First-principles data

InBSb2 in R3m, #160 by DFT (PBE) -> energy of formation 0.5 eV per atom
cubic cesium tin bromide in Pm-3m, #221 by CHGNet 0.3.0 (machine-learned potential) -> volume 42 Å³ per atom
MnFe3PdNi3 in P4mm, #99, +0.5% uniaxial strain parallel to [110] by DFT (PBE) -> mean transverse strain -0.182 %
SiC3 in P-4m2, #115, (001) in-plane biaxial strain of +1.5% by DFT (PBEsol) -> strain normal to the (001) plane -0.635 %
W3MoTe8 in Pm, #6, at a pressure of 1 GPa by PBE+D3(BJ) -> volume 24 Å³ per atom
Ge4SSeTe2 in Pm, #6 by r2SCAN+rVV10 -> mean distance from the Ge site to its 6 nearest neighbours 2.966 Å
SiGe in P63/mmc, #194 by GFN1-xTB (tight binding) -> density of states within about 0.2 eV of the Fermi level 0.493 states/eV per atom, mean Fermi velocity 6.287 10⁵ m/s, shear modulus (Hill average) 34.33 GPa, Young's modulus (Hill average) 92.80 GPa, energy relative to the R-3m structure 386.9 meV/atom
SnPtTe4, sheet, +1.2% biaxial strain in its plane by DFT (PBEsol) -> work function 4.8 eV
AuVC2O6 in R-3 by DFT-LDA (remark: doubtful) -> net moment 0.2 μB per atom
TiSiO4 (titanium orthosilicate) in P63mc, #186 by rigid-ion Morse (force field) (remark: without LO-TO splitting) -> top optical phonon 1058 cm⁻¹
Pb4Cd2Se4TeS in Amm2, #38 by DFT (PBEsol) (remark: doubtful) -> density of states within about 0.4 eV of the Fermi level 0.065 states/eV per atom
InAlN2 in P3m1, #156, (0001) in-plane biaxial strain of +1% by DFT (PBE) -> volume 13 Å³ per atom
MgSiO3 (magnesium metasilicate) in Imm2, #44 by r2SCAN meta-GGA -> volume 9 Å³ per atom [observed: MgSiO3 (Pbca): volume 10.41 Å³/atom (diffraction)]
TiWN in P31m, #157, (0001) in-plane biaxial strain of -1.2% by PET-MAD-S 1.6 (machine-learned potential) -> volume 12 Å³ per atom
Ni6Li6Zn2SnGe in Fmm2, #42 by PET-OMat-S (machine-learned potential) -> bulk modulus 83 GPa
Sn2GeSi3N8 in Pm, #6, (001) in-plane biaxial strain of -0.5% by DFT (PBE) -> theoretical band gap 2.0 eV
PbBi2Te4, sheet by r2SCAN meta-GGA -> mean distance to the nearest neighbour 3.142 Å, height between the outermost atoms 11.36 Å, lattice constant a 4.458 Å, mean distance from the Pb site to its 6 nearest neighbours 3.241 Å
YScInAlO6 in R3, #146 by SCAN -> mean electron mass 0.46 electron masses
AlCl3 (aluminium chloride), 2D form by HSE06@PBE -> ionization potential 9.0 eV
Fe4Co in Fmmm, #69, -1.5% uniaxial strain parallel to [100] by MEAM (force field) -> energy relative to the unstrained cell 0.998 meV/atom, uniaxial stress, positive in tension -1.851 GPa
KInBr2 in P-3m1, #164 by DFT (PBEsol) -> theoretical smallest direct gap 2.499 eV
HfTi3Si4 in Pmmm, #47, at a pressure of 5 GPa by r2SCAN meta-GGA -> longest distance from Hf to its first shell of neighbours 2.886 Å, change in volume -3.570 %
Ba2BiNbO6 in Pmm2, #25 by SevenNet-0 (machine-learned potential) (remark: without LO-TO splitting) -> top optical phonon 728 cm⁻¹
Sc4AlInN6 in C2/m, #12, +1% uniaxial strain parallel to [010] by PET-OMAD-S (machine-learned potential) -> energy relative to the unstrained cell 1.106 meV/atom, uniaxial stress, positive in tension 3.265 GPa